DFT results

brucite magnesium dihydroxide; r2SCAN+rVV10; shear modulus of elasticity 46 GPa; modulus of elasticity in tension 109 GPa [measured: shear modulus 33.4 GPa (Brillouin elastic constants)]